Measurements on unstrained Fe3Si (Fm-3m) find an ordered moment of 1.2 μB (for Fe). When D03 triiron silicide (on the lattice of Fe3Ga) is calculated with PBEsol, the density of states within about 0.2 eV of the Fermi level is 0.783 states/eV per atom, the mean Fermi velocity is 2.754 10⁵ m/s, the spin polarisation near the Fermi level is -17.18 % and the largest spin moment on one atom is 2.554 μB.
When Ru4GeC3 (R3m) is calculated with PBEsol, the density of states within about 0.2 eV of the Fermi level is 0.634 states/eV per atom.
When LiIn3 (Pm-3m) is calculated with LDA, the density of states within about 0.2 eV of the Fermi level is 0.399 states/eV per atom.
When magnesium tin selenide (MgSnSe2) (P4/mmm) is calculated with revPBE, the density of states within about 0.2 eV of the Fermi level is 0.071 states/eV per atom.
We ran r2SCAN+rVV10 on palladium cobalt silicide (Pd4Co2Si3) (Amm2) and found that its density of states within about 0.2 eV of the Fermi level is 0.370 states/eV per atom, its spin polarisation near the Fermi level is -43.40 % and its largest spin moment on one atom is 1.114 μB.
When the Ru-Fe compound RuFe6 (C2/m) is calculated with PBE, the density of states within about 0.2 eV of the Fermi level is 0.931 states/eV per atom, the spin polarisation near the Fermi level is 29.63 % and the largest spin moment on one atom is 2.405 μB.
We ran r2SCAN on titanium niobium oxide (TiNbO4) (I-4m2) and found that its density of states within about 0.2 eV of the Fermi level is 0.425 states/eV per atom, its spin polarisation near the Fermi level is 78.52 % and its largest spin moment on one atom is 0.506 μB.
We ran r2SCAN on niobium sulfide (Nb2S5) (P2/m) (at 7.5 GPa) and found that its density of states within about 0.2 eV of the Fermi level is 0.394 states/eV per atom.
We ran PBE on palladium platinum aluminum germanide (Pd3PtAl3Ge) (R3) and found that its density of states within about 0.2 eV of the Fermi level is 0.236 states/eV per atom.
When nickel monosilicide (NiSi) (Fm-3m) is calculated with PBE, the density of states within about 0.2 eV of the Fermi level is 0.587 states/eV per atom, the mean Fermi velocity is 8.056 10⁵ m/s and the energy relative to the Pmmn structure is 474.3 meV/atom.
We ran PW91 on the Co-Ag-Cu compound CoAgCu (P3m1) (remark: not the ground state) and found that its density of states within about 0.2 eV of the Fermi level is 0.858 states/eV per atom, its mean Fermi velocity is 3.712 10⁵ m/s, its spin polarisation near the Fermi level is -63.04 % and its largest spin moment on one atom is 1.595 μB.
We ran LAK on InAlCO (P3m1) (+1.2% biaxial strain in the (0001) plane) (remark: doubtful: the average over energy may be far from the value at the Fermi level itself, and can even change the other way) and found that its density of states within about 0.2 eV of the Fermi level is 0.076 states/eV per atom.
When barium palladium antimonide (BaPd2Sb2) (P4/mmm) (+2% biaxial strain in the (001) plane, other dimensions held) is calculated with r2SCAN, the density of states within about 0.2 eV of the Fermi level is 0.336 states/eV per atom, the energy relative to the unstrained cell is 8.599 meV/atom and the mean in-plane stress, positive in tension is 2.671 GPa.
We ran optB86b-vdW on a sheet of CrNbS4 (remark: not the ground state) and found that its density of states within about 0.2 eV of the Fermi level is 0.519 states/eV per atom, its spin polarisation near the Fermi level is 36.57 % and its largest spin moment on one atom is 2.541 μB.
We ran WC+SOC on Ti6BSn2 (P-62m) and found that its density of states within about 0.2 eV of the Fermi level is 0.671 states/eV per atom.
When Zr2Si3C2Ge3 (R3m) is calculated with r2SCAN, the density of states within about 0.2 eV of the Fermi level is 0.533 states/eV per atom.
We ran MS2 on ordered Hf0.5Zr0.5N (P4/mmm) and found that its density of states within about 0.2 eV of the Fermi level is 0.309 states/eV per atom and its mean Fermi velocity is 10.13 10⁵ m/s.
When the W-Cu compound WCu (R-3m) (on the lattice of WNi) is calculated with r2SCAN, the density of states within about 0.2 eV of the Fermi level is 0.586 states/eV per atom and the mean Fermi velocity is 5.854 10⁵ m/s.
We ran LDA on ZrMoTe8 (P422) and found that its density of states within about 0.2 eV of the Fermi level is 0.321 states/eV per atom.
When K2PdF4 (I4/mmm) is calculated with PBE, the density of states within about 0.2 eV of the Fermi level is 0.250 states/eV per atom.
We ran PBE on vanadia (V2O5) (I4/mmm) and found that its density of states within about 0.2 eV of the Fermi level is 0.283 states/eV per atom.
When SbVS4 (P3m1) (-2% biaxial strain in the (0001) plane) is calculated with vdW-DF-cx, the density of states within about 0.2 eV of the Fermi level is 0.445 states/eV per atom, the spin polarisation near the Fermi level is 35.10 % and the largest spin moment on one atom is 1.136 μB.
When hafnium titanium niobium nitride (HfTi2NbN4) (Pmm2) (at 3 GPa) is calculated with PBEsol, the density of states within about 0.2 eV of the Fermi level is 0.377 states/eV per atom.
When the Au-Sn compound Au3Sn (P-6m2) is calculated with PBE, the density of states within about 0.2 eV of the Fermi level is 0.311 states/eV per atom and the mean Fermi velocity is 11.49 10⁵ m/s.
When TiMoGe2Si2 (C2) (-1.2% biaxial strain in the (100) plane) is calculated with PBE, the density of states within about 0.2 eV of the Fermi level is 0.456 states/eV per atom.
When molybdenum gallium arsenide (Mo6GaAs) (Pm-3) (+2% biaxial strain in the (001) plane) is calculated with LDA (remark: doubtful), the density of states within about 0.2 eV of the Fermi level is 0.490 states/eV per atom.
We ran MS2 on Ru2GeSi (Pmn21) and found that its density of states within about 0.2 eV of the Fermi level is 0.655 states/eV per atom.
When the Fe-Mn-Zn compound FeMn3Zn4 (P4/mmm) is calculated with PBE, the density of states within about 0.2 eV of the Fermi level is 0.620 states/eV per atom, the spin polarisation near the Fermi level is -40.90 % and the largest spin moment on one atom is 2.842 μB.
When Sb2RuCoO6 (P4mm) (at 4 GPa) is calculated with LDA, the density of states within about 0.2 eV of the Fermi level is 0.576 states/eV per atom.
We ran PW91 on ordered In0.5Al0.5 (R-3m) and found that its density of states within about 0.2 eV of the Fermi level is 0.453 states/eV per atom.
We ran revPBE on the Au-Al-Sn compound Au2AlSn (P-6m2) and found that its density of states within about 0.2 eV of the Fermi level is 0.300 states/eV per atom and its mean Fermi velocity is 10.42 10⁵ m/s.
When PbGe7 (P3m1) (+1.2% uniaxial strain along [1-100]) is calculated with PBEsol, the density of states within about 0.2 eV of the Fermi level is 0.150 states/eV per atom.